Computed values

| formula | space group | system | expt. | theory | remark | computed band gap [eV] |
|---|---|---|---|---|---|---|
| Sc2Ge2Se5 | P-3m1 | - | - | WC | - | 0.7 |
| β-quartz GeO2 | P6222 | - | GeO2 (rutile, P42/mnm): band gap = 4.68 eV (10 K, optical absorption) | DFT (PBE) | - | 3.3 |
| Ta2ZrC3 | Immm | - | - | DFT-LDA | - | 0.0 |
| Be2Cd4SeTe5 | Pmm2 | - | - | PBE0@PBE | - | 2.5 |
| Si6CGe5 | P3m1 | at 6 GPa | - | PW91 | - | 0.0 |
| TaO2Br | P4/mmm | - | - | DFT (PBEsol) | - | 1.2 |
| PtAu | Pm-3m | - | Au0.5Pt0.5 (alloy): band gap = 0 eV (metallic, no gap) | rSCAN | - | 0.0 |
| Pb3SnTi2O9 | Cm | +1% uniaxial deformation along [010], cell otherwise fixed | - | DFT-LDA | - | 2.3 |
| BaSnTi2O6 | P4mm | - | - | GW (G₀W₀@PBE) | - | 2.9 |
| cubic BaTiO3 | Pm-3m | - | band gap = 3.41 eV (thermal gap from high-temperature equilibrium conductivity (above 600 C), conductivity minimum vs PO2) | GW (G₀W₀@PBE) | - | 3.1 |
| InSe | - | nanosheet, ε_biax = +4.8% in plane | - | hybrid DFT (HSE06) | - | 1.4 |
| CaHfAg2Sn4 | P4/mmm | uniaxial strain ∥ [110]: -1.5% | - | DFT (r2SCAN) | - | 0.0 |
| In2PAs | P-4m2 | - | - | DFT (r2SCAN) | - | 0.5 |
| 3C-SiC | F-43m | -1% biaxial strain in the (001) plane | unstrained SiC (3C, F-43m): band gap = 2.2 eV (298 K) | PW91 | - | 1.3 |
| CoMoS2Se2 | - | nanosheet, uniaxial strain εyy = -1.5%, y in-plane and ⊥ shortest lattice vector | - | DFT (PBE) | - | 0.0 |
| Li3AlAs2Mo2O14 | P-1 | - | - | r2SCAN+rVV10 | - | 3.2 |
| fluorite CaF2 | - | ε_biax = +2% in the (001) plane | unstrained CaF2 (Fm-3m): band gap = 11.8 eV | GW (G₀W₀@PBE) | - | 10.3 |
| HfZrO4 | Pmmn | - | - | DFT (PBE) | - | 4.2 |
| Rb8GaNbO8 | C2/m | - | - | DFT (PBE) | - | 0.0 |
| SrTiO3 | R3m | +2.25% biaxial strain in (11-20), no Poisson relaxation | unstrained SrTiO3 (cubic perovskite, Pm-3m): band gap = 3.25 eV | GW (G₀W₀@PBE) | doubtful: the cells may differ in a second way, such as a distortion that only some of them made, so their differences needn't come from the stated change | 4.0 |
| NaMgSb | P4/nmm | - | - | DFT (PBEsol) | - | 1.0 |
| BAlP2 | P-4m2 | - | - | hybrid DFT (HSE06) | - | 1.5 |
| TaNbN2 | Cm | uniaxial strain ∥ [001]: +1.2% | - | DFT-LDA | - | 0.0 |
| VCoAg | Imm2 | ε_biax = +3% in the (001) plane | - | DFT (PBE) | doubtful | 0.0 |